First-principles data

- Zr2VMo2 (R-3m, #166): HISS lowest zone-center optical phonon frequency (negative if imaginary) 132.5 cm^-1
- cubic BAs (F-43m), -1% biaxial strain in the (110) plane: GFN1-xTB (tight binding) strain energy 3.201 meV/atom, mean in-plane stress σ∥ (positive = tensile) -3.976 GPa
- Hf2TaCN2 (I4mm), on the lattice of Hf2ZrCN2: r2SCAN out-of-plane (c-axis) ρλ product 29.48 10⁻¹⁶ Ω m²
- Te (tellurium) (P3121, #152), at 1.5 GPa: LDA calculated band gap 0.00 eV; vs observed: Te (P3221) at ambient pressure: band gap = 0.33 eV
- NiAu (R-3m, #166): r2SCAN DOS within ~0.4 eV of EF 0.752 states/eV per atom, DOS spin polarization near EF -60.92 %, max. Γ phonon freq. (computed cell) 232.5 cm^-1, highest spin moment of any atom 0.859 Bohr magnetons
- Sr2MgSb2 (Cmc21, #36), -0.8% uniaxial strain along [001]: HSE06 calculated minimum vertical band gap 1.632 eV, strain energy 0.184 meV/atom, axial stress under uniaxial loading (tensile positive) -0.213 GPa
- Cu2ZnCl4 (P-42m, #111): r2SCAN+SOC electron band mass 0.36 mₑ
- SrPdF6 (Fm-3m, #225), +1% biaxial strain in the (001) plane: PBEsol εs 4.7
- Ge3As4 (P-43m, #215): PBEsol lowest zone-center optical phonon frequency (negative if imaginary) 68.63 cm^-1
- TaRhCoZn (I-4m2, #119), at 20 GPa: BEEF-vdW (remark: without LO-TO splitting) highest-frequency Γ mode without LO–TO splitting 255 cm^-1
- LiRuF6 (P312): vdW-DF-C09 V/N 11.7 Å³ per atom
- Zn3Al (Pm-3m): BEEF-vdW DOS within ~0.4 eV of EF 0.296 states/eV per atom
- Ca2ZnNSb (P4/mmm, #123): PET-MAD-S 1.6 (machine-learned potential) bulk modulus B 66 GPa
- Cu2InAlTe4 (I-4, #82): PBEsol (remark: without LO-TO splitting) highest-frequency Γ mode without LO–TO splitting 296 cm^-1
- Na2CaGeCl6 (R3, #146): HSE06+BSE binding energy of the lowest Q = 0 exciton 0.881 eV, energy of the lowest optically active exciton 4.241 eV, refractive index at λ = 589 nm from the Bethe–Salpeter equation 2.006
- LaIr2B2N (I4/mmm, #139): PET-OMAD-S (machine-learned potential) (remark: without LO-TO splitting) highest-frequency Γ mode without LO–TO splitting 1128 cm^-1